DFT results

Formula; Symmetry; Case; Theory; Remark; Result; experimental value
ordered Mg0.5Zn0.5O; -; (001)-cut slab, ~9 Å thick ({100} of the parent cubic lattice), outermost Zn replaced by Ca; DFT (PBE); -; IP 2.59 eV; -
rocksalt lithium chloride; -; (001) slab, 7.6 Å slab; PBE+D3(BJ); -; IP 6.94 eV; -
HfNbW2C3; R3m; Ti substituting for Nb, 1 in 4; r2SCAN meta-GGA; -; electronic density of states near the Fermi level (within about 0.4 eV) 0.258 states/eV per atom; -
TaMoN; P4/nmm, tetragonal; -; DFT (PBE); -; "a-axis lattice constant 3.091 Å; lattice constant c 7.829 Å"; a = 3.081, c = 7.8 Å (diffraction)
TiWO5; Pmn21; (100) surface, 9.5 Å film; DFT (PBE); -; CBM depth below vacuum 5.34 eV; -
HfTaNbC3; Imm2, orthorhombic; (010) slab, 6.7 Å slab; rev-vdW-DF2; -; electron work function 3.74 eV; -
ordered Sc0.25Ga0.5Al0.25N; P-42m, tetragonal; -; DFT (PBEsol); -; "a-axis lattice constant 4.579 Å; lattice constant c 4.515 Å"; -
thorium monosulphide; Fm-3m, cubic; -; r²SCAN+SOC; doubtful; ⟨vF⟩ 5.273 10⁵ m/s; -